Simulation summary

AlB4As5 (R3m, no. 160) by PBEsol => volume 15.2 Å³/atom
B2 BeNi by SevenNet-l3i5 (machine-learned potential) => volume 8.8 Å³/atom
TiO2 (titanium dioxide) (P3_221, no. 154) by PBEsol => volume 19.7 Å³/atom [experiment: TiO2 (P42/mnm): volume = 10.39 Å³/atom (300 K, diffraction)]
SeS (selenium monosulfide) (C2, no. 5) by MACE-MPA-0+D3(BJ) (machine-learned potential) (remark: doubtful: it relaxed to a cell whose proportions differ from the given one's by over 8%) => volume 27.3 Å³/atom